BLYP predicts that ScTiMn4 (F-43m) (spins tetrahedral) has a net magnetic moment of 0.00 μB/atom. SevenNet-0 (machine-learned potential) gives Sc4PSe3 (I4/mmm) a shear modulus (Hill average) of 34.37 GPa, a Young's modulus (Hill average) of 90.22 GPa, an elastic constant C11 of 161.6 GPa, an elastic constant C12 of 41.93 GPa, an elastic constant C13 of 39.59 GPa and an elastic constant C33 of 156.3 GPa. GGA-PBEsol gives LiMnAs (P4/nmm) (remark: not the ground state) a volume of 13.3 Å³/atom. HSE gives PtPd$_2$NiGe$_4$ (Pm) (+4.5% uniaxial strain along [001]) a density of states within about 0.2 eV of the Fermi level of 0.248 states/eV per atom. r2SCAN+D3(BJ) predicts that InAlCl$_6$ (C2) has a formation energy of -1.62 eV/atom. LDA gives MnBr$_2$ (P4/nbm) a net magnetic moment of 0.00 μB/atom. r²SCAN gives Sr2OsBiO6 (R-3) (on the lattice of Ba2OsBiO6) a bulk modulus of 104 GPa. EAM (force field) gives Pt$_7$Ag$_4$ (C2/m) a lowest optical phonon at the zone centre (negative if imaginary) of 55.10 cm⁻¹. r²SCAN gives LiSr4TaNb2O12 (I4/mmm) a calculated band gap of 2.88 eV. HSE gives BaCaTi2O6 (Pmm2) (+2.4% biaxial strain in the (100) plane) a longest distance from Ca to its first shell of neighbours of 3.002 Å. optB88-vdW predicts that Mo3PtB4 (Pmmm) (+0.5% uniaxial strain along [100]) has a calculated band gap of 0.00 eV. r²SCAN predicts that HgZn$_4$Te$_5$ (R3m) has a volume of 29.9 Å³/atom. TPSS predicts that GaSBr (Amm2) has a hole mass (harmonic mean over directions) of 0.859 m_e. r²SCAN gives MgLa$_2$O$_4$ (Cmce) (on the lattice of MgIn2O4) (remark: doubtful) a hole mass (harmonic mean over directions) of 1.429 m_e. GGA-PBEsol gives a 2D sheet of Sc$_2$Sb$_2$STe$_5$ a calculated band gap of 0.81 eV. LDA gives PbPo (F$\bar{4}$3m) a volume of 48.3 Å³/atom. As measured, PbPo (Fm-3m) has a volume of 35.77 Å³/atom (diffraction).